{"compound": "Sc2InN3", "space_group": "Immm, orthorhombic", "system": "uniaxially strained by +1% along [100]", "method": "r²SCAN", "computed bandgap energy [eV]": 1.56}
{"compound": "InGa2P2Sb", "space_group": "Imm2, orthorhombic", "method": "HSE", "computed bandgap energy [eV]": 0.80}
{"compound": "RbBa2AgBr6", "space_group": "R3", "method": "HSE", "computed bandgap energy [eV]": 4.52}
{"compound": "InGaPSb", "space_group": "Pmm2, orthorhombic", "method": "HSE12s", "computed bandgap energy [eV]": 0.60}
{"compound": "BeTe", "space_group": "F-43m", "method": "DD-r2SCANH", "computed bandgap energy [eV]": 3.01, "measured": "band gap 2.8 eV"}
{"compound": "KBiSeTe", "space_group": "R3m, rhombohedral", "method": "HSE", "computed bandgap energy [eV]": 1.75}
{"compound": "AuAg4", "space_group": "I4/m, tetragonal", "method": "DFT-LDA", "computed bandgap energy [eV]": 0.00}
{"compound": "zinc-blende GaP", "space_group": "F-43m, cubic", "method": "HSE", "computed bandgap energy [eV]": 2.28, "measured": "band gap 2.25 eV (zincblende, 300 K)"}
{"compound": "Ag2SiS3", "space_group": "Cc, monoclinic", "system": "under 6 GPa", "method": "GGA-PBEsol", "computed bandgap energy [eV]": 1.56}
{"compound": "AcLu3O4Se2", "space_group": "Cm, monoclinic", "method": "HSE", "computed bandgap energy [eV]": 2.85}
{"compound": "Ga5AlSb6", "space_group": "R3", "method": "r²SCAN", "computed bandgap energy [eV]": 0.45}
{"compound": "Si7Sn", "space_group": "I-42m, tetragonal", "method": "r2SCAN0", "computed bandgap energy [eV]": 1.73}
{"compound": "Ta2RhNiCu2Al2", "space_group": "P-4m2", "method": "HSE", "computed bandgap energy [eV]": 0.00}
{"compound": "AlBN2", "space_group": "R3m, rhombohedral", "system": "+0.75% [1-100]/[0001] shear strain", "method": "DD-r2SCANH", "computed bandgap energy [eV]": 4.94}
{"compound": "GeAsSe", "space_group": "Pnna, orthorhombic", "system": "under uniaxial strain of +2.25% in the [010] direction, other dimensions fixed", "method": "HSE06+D3(BJ)", "computed bandgap energy [eV]": 2.26}
{"compound": "InAl2P2As", "space_group": "I-4m2, tetragonal", "system": "under biaxial strain of -1.5% in the (110) plane", "method": "HSE", "computed bandgap energy [eV]": 2.06}
{"compound": "Mg2CoPtSb2", "space_group": "P-4m2, tetragonal", "method": "HISS", "computed bandgap energy [eV]": 0.00}
{"compound": "KNaCu2TeSe", "space_group": "C2/m", "method": "HSE", "computed bandgap energy [eV]": 1.31}
{"compound": "Ba2MnTeO6", "space_group": "Fm-3m, cubic", "method": "HSE", "remark": "not the ground state", "computed bandgap energy [eV]": 2.31}
{"compound": "α-GaN", "system": "under biaxial strain of +1% in the (10-10) plane", "method": "HSE", "computed bandgap energy [eV]": 3.01, "measured": "unstrained GaN (wurtzite, P63mc): band gap 3.4 eV (optical)"}
{"compound": "HfSi2GeO8", "space_group": "Cmm2, orthorhombic", "system": "under 1.5 GPa", "method": "HSE", "computed bandgap energy [eV]": 4.69}
{"compound": "WPt", "space_group": "P-1", "method": "r2SCAN-L", "computed bandgap energy [eV]": 0.00}
{"compound": "Ta2Nb3C2N3", "space_group": "P-6m2, hexagonal", "method": "vdW-DF-cx", "computed bandgap energy [eV]": 0.00}
{"compound": "Zr4AlB7", "space_group": "P-6m2, hexagonal", "method": "HSE", "computed bandgap energy [eV]": 0.00}